Simulation summary

Task: estimate the DFT-HSE06 result for tetragonal H2O [#102] (uniaxial strain ∥ [001]: +3.6%).
Answer: calculated minimum vertical band gap 7.585 eV
In experiments on unstrained H2O (ice, P63/mmc), the optical gap is 7.4 eV (ultraviolet absorption edge).

Task: estimate the HSE06@PBE result for an ultrathin sheet of ordered Sb2Se1.5Te1.5.
Answer: calculated minimum vertical band gap 1.245 eV

Task: estimate the DFT-PBE result for monoclinic Ti3N2O3 [#8].
Answer: calculated minimum vertical band gap 1.718 eV

Task: estimate the HSE06@PBE result for monoclinic ordered Ge0.25Si0.75O2 [#5] (uniaxial strain ∥ [010]: -0.5%).
Answer: calculated minimum vertical band gap 6.743 eV

Task: estimate the DFT (LDA) result for monoclinic ordered CdSe0.25Te0.75 [#6].
Answer: calculated minimum vertical band gap 0.257 eV

Task: estimate the DFT-PBE result for monoclinic ordered In0.2Ga0.8As0.5Sb0.5 [#8] (biaxially strained by +2% in the (001) plane, cell otherwise fixed) (remark: doubtful: the gap is so narrow that the bands may be crossed or inverted).
Answer: calculated minimum vertical band gap 0.070 eV

Task: estimate the GFN1-xTB (tight binding) result for alpha-Si3N4 [#159] (biaxially strained by -0.5% in the (10-10) plane).
Answer: calculated minimum vertical band gap 4.798 eV
In the lab, unstrained Si3N4 (P31c) shows an optical gap of 5.6 eV (powder, diffuse reflectance edge).

Q: What does RPBE give for rhombohedral Pb7S4Se3 [#166] (R-3m-ordered, unlike-pair fraction 29%)?
A: The calculated minimum vertical band gap is 0.664 eV.

Q: What does BLYP give for La2BiAlO6 [I4/m]?
A: The calculated minimum vertical band gap is 2.645 eV.

Q: What does PBE+D3(BJ) give for trigonal ordered MoS1.5Te0.5 [#156]?
A: The calculated minimum vertical band gap is 0.981 eV.

Task: estimate the DFT-HSE06 result for NaCsSe [P4/nmm].
Answer: calculated minimum vertical band gap 2.437 eV

Task: estimate the HSE06+D3(BJ) result for rhombohedral ordered AlAs0.5Sb0.5 [#160].
Answer: calculated minimum vertical band gap 1.059 eV

Q: What does GW (G₀W₀@PBE) give for rock-salt BaTe?
A: The calculated minimum vertical band gap is 2.866 eV.

Task: estimate the rSCAN result for zinc-blende AlP [#216].
Answer: calculated minimum vertical band gap 3.883 eV
Measurements on it find a smallest direct gap of 3.62 eV (zincblende, 300 K, excitonic gap, photoluminescence).

Q: What does r²SCAN0 give for HfGeTi2O8 [Pmm2] (+1.5% shear strain between [010] and [001])?
A: The calculated minimum vertical band gap is 4.986 eV.

Task: estimate the GLLB-SC result for monoclinic CdSnBr4 [#12].
Answer: calculated minimum vertical band gap 3.997 eV

Q: What does HSEsol give for an ultrathin sheet of InSbSeTe2 (biaxial in-plane strain ε = -0.5%)?
A: The calculated minimum vertical band gap is 1.147 eV.

Task: estimate the HSE06@PBE result for tetragonal SrCa2F6 [#139] (+3% strain along [100], no Poisson relaxation).
Answer: calculated minimum vertical band gap 9.233 eV

Task: estimate the DFT-r2SCAN result for cubic K3GaF6 [#225].
Answer: calculated minimum vertical band gap 6.818 eV

Q: What does DFT-HSE06 give for hexagonal ordered ZnS0.25Se0.75 [#187]?
A: The calculated minimum vertical band gap is 1.694 eV.

Q: What does DFT-PBEsol give for B-Ta2O5?
A: The calculated minimum vertical band gap is 3.167 eV.
Experiment gives Ta2O5 (Amm2) a band gap of 4.0 eV (powder, diffuse reflectance).

Task: estimate the HSE06@PBE result for monoclinic InGa2Al3N6 [#8] (biaxially strained by +1.2% in the (010) plane).
Answer: calculated minimum vertical band gap 2.951 eV

Q: What does TPSS give for rhombohedral C3Si [#160]?
A: The calculated minimum vertical band gap is 3.081 eV.

Q: What does DFT-PBEsol give for monoclinic ordered PbS0.25Se0.5Te0.25 [#12] (uniaxial strain ∥ [010]: +2%)?
A: The calculated minimum vertical band gap is 0.310 eV.